Calculated properties

compound	space group	case	theory	result	measured
LiCaIn$_{2}$	F$\bar{4}$3m	-	RPBE	ΔH$_{f}$ -0.28 eV/atom	-
HfTi$_{2}$NiSi$_{4}$	Pm	-	PET-OMat-S (machine-learned potential)	VRH shear modulus G 54.18 GPa; modulus of elasticity (Hill average) 143.4 GPa; Hill-averaged Poisson ratio 0.323; polycrystalline P-wave velocity 5.779 km s⁻¹; shear sound speed (polycrystalline) 2.953 km s⁻¹; Debye temperature from elastic constants 400.5 K	-
ZrWSi$_{4}$	C2/m	-	GGA-PBE	density of states N(E) averaged over approximately E$_{F}$ ± 0.2 eV 0.311 states/eV per atom	-
KCd$_{4}$P$_{3}$	R$\bar{3}$m	(0001) biaxial strain, ε$_{∥}$ = +3%, ε$_{⊥}$ = 0	PET-OMAD-S (machine-learned potential)	total energy per atom referenced to zero strain 15.95 meV per atom; mean in-plane stress σ$_{∥}$ (positive = tensile) 3.327 GPa	-
MgHg2Se3	Immm	on the lattice of MgCd2Se3	GGA-PBEsol	avg. NN distance r$_{NN}$ 2.755 Å; average distance from the Hg site to its 6 nearest neighbors 2.818 Å	-
K3CoGe2O7	C2/c	-	PBE+U	V/N 17.7 Å^3/atom	-
InSb$_{3}$Se$_{2}$Te$_{4}$	Pm	-	PET-MAD-S 1.6+D3(BJ) (machine-learned potential)	VRH shear modulus G 17.03 GPa; modulus of elasticity (Hill average) 43.09 GPa; Hill-averaged Poisson ratio 0.265	-
low quartz (silica)	-	+2% [0001] uniaxial strain, lateral dimensions fixed	Vashishta (force field)	total energy per atom referenced to zero strain 1.143 meV per atom; uniaxial tensile stress (negative in compression) 1.400 GPa	-
lanthanum yttrium oxide (LaYO$_{3}$)	P3m1	(0001) biaxial strain, ε$_{∥}$ = -3.6%, ε$_{⊥}$ = 0	HSE06@PBE	calculated minimum direct energy gap 6.324 eV	-
MgZn2HgSe4	Pmm2	+1% biaxial strain in the (001) plane	WC	calculated band gap 0.57 eV	-
zirconium germanate (ZrGeO$_{4}$)	Cmmm	-	DFT-LDA	bulk elastic modulus 231 GPa	ZrGeO4 (I41/a): bulk modulus 238 GPa (high-pressure angle-dispersive powder X-ray diffraction)
Ba$_{3}$SrTa$_{2}$O$_{9}$	P$\bar{3}$m1	(11$\bar{2}$0) plane strained biaxially by +0.8%	GGA-PBEsol	electron band mass 0.69 mₑ	-
cesium manganese iodide (CsMnI$_{3}$)	P6$_{3}$/mmc	(0001) plane strained biaxially by +2%	r²SCAN	V/N 42.7 Å^3/atom	unstrained CsMnI3 (P63/mmc): volume 40.42 Å³/atom (diffraction)
RuCoIrPtSi$_{8}$	Pmm2	(001) plane strained biaxially by -1.2%	r²SCAN	density of states N(E) averaged over approximately E$_{F}$ ± 0.4 eV 0.318 states/eV per atom; total energy per atom referenced to zero strain 2.533 meV per atom; mean in-plane stress σ$_{∥}$ (positive = tensile) -1.515 GPa	-
Hf2TiS3Se3	-	sheet	HSE	ionisation energy 6.13 eV	-
Co$_{3}$NiSi$_{8}$	C2/m	-	GGA-PBEsol	V/N 12.6 Å^3/atom	-
Zn$_{3}$STe$_{2}$	P$\bar{3}$m1	-	PET-OMAD-S (machine-learned potential)	bulk elastic modulus 71 GPa	-
Hf$_{2}$Ti$_{3}$C$_{5}$	R$\bar{3}$m	-	PET-MAD-S 1.6 (machine-learned potential)	VRH shear modulus G 178.2 GPa; modulus of elasticity (Hill average) 423.4 GPa; second-order elastic constant C$_{11}$ 467.0 GPa; second-order elastic constant C$_{12}$ 113.2 GPa; second-order elastic constant C$_{13}$ 107.7 GPa; second-order elastic constant C$_{33}$ 444.7 GPa	-
ZrMoNiSi$_{2}$	I$\bar{4}$m2	-	GGA-PBE	ΔH$_{f}$ -0.49 eV/atom	-
MgCr2O4	I41/amd	+2% biaxial strain in the (001) plane	GGA-PBEsol	electron band mass 0.93 mₑ	-
Zn$_{2}$SSe	P$\bar{4}$m2	-	PET-MAD-S 1.6 (machine-learned potential)	V/N 21.1 Å^3/atom	-
orthorhombic MnFeP	Pnma	-	GGA-PBE	net spin moment 0.81 μ_B/atom	-
Hf$_{2}$ZrTi$_{2}$N$_{5}$	Cm	-	GGA-PBE	a-axis lattice constant 9.945 Å; unit-cell edge length b 4.456 Å; c 7.039 Å; calculated density 9.232 g/cm^3; avg. NN distance r$_{NN}$ 2.189 Å; lattice parameter β (conventional cell) 134.9 degrees	-
cubic perovskite barium titanate	-	-3% [111] uniaxial strain	PET-OMAD-S (machine-learned potential)	V/N 12.3 Å^3/atom	unstrained BaTiO3 (Pm-3m): volume 12.87 Å³/atom (diffraction)
Hf$_{3}$SiO$_{4}$	Imm2	-	GGA-PBEsol	density of states N(E) averaged over approximately E$_{F}$ ± 0.2 eV 0.395 states/eV per atom	-
barium tetrafluorostannate	P2_1	on the lattice of PbSnF4	GGA-PBE	average distance from the Ba site to its 6 nearest neighbors 2.695 Å	-
yttrium oxyorthogermanate (Y$_{2}$GeO$_{5}$)	C2/c	(100) plane strained biaxially by +2.4%	PET-OMat-S (machine-learned potential)	V/N 15.0 Å^3/atom	unstrained Y2GeO5 (C2/c): volume 14.09 Å³/atom (300 K, diffraction)
Co2PdPtCu4	P4mm	at 10 GPa	GGA-PBE	volume strain ε$_{V}$ -5.206 %	-
Fe$_{9}$PtSn$_{2}$	Cmmm	-	GGA-PBE	calculated band gap 0.00 eV	-
SiC	P-6m2	-	MACE-MPA-0 (machine-learned potential)	V/N 9.6 Å^3/atom	SiC (R3m): volume 10.35 Å³/atom (diffraction)
SnSiO$_{4}$	C2	-	GW (G₀W₀@PBE)	calculated band gap 4.80 eV	-
Pb$_{2}$HfZrO$_{6}$	P4/mmm	-	MACE-MPA-0 (machine-learned potential)	VRH shear modulus G 79.91 GPa; modulus of elasticity (Hill average) 206.6 GPa; second-order elastic constant C$_{11}$ 267.6 GPa; second-order elastic constant C$_{12}$ 134.9 GPa; second-order elastic constant C$_{13}$ 95.48 GPa; second-order elastic constant C$_{33}$ 307.3 GPa	-